1. cubic STO, at a pressure of 20 GPa: PBEsol (remark: without LO-TO splitting) highest zone-center phonon 650 cm-1 [expt.: SrTiO3 (cubic perovskite, Pm-3m) at ambient pressure: highest zone-centre phonon = 546.1 cm⁻¹ (single crystal, 300 K, FTIR reflectivity)]
2. cubic CsPbBr3 [Pm-3m], -1.5% biaxial strain in the (111) plane: PBEsol calculated band gap 1.35 eV
3. RbLaS2 [R-3m], biaxially strained by -2% in the (0001) plane: PBE lowest optical phonon at the zone centre (negative if imaginary) 65.20 cm⁻¹
4. Ca6BiSiN2 [Fm-3m]: r2SCAN bulk modulus 61 GPa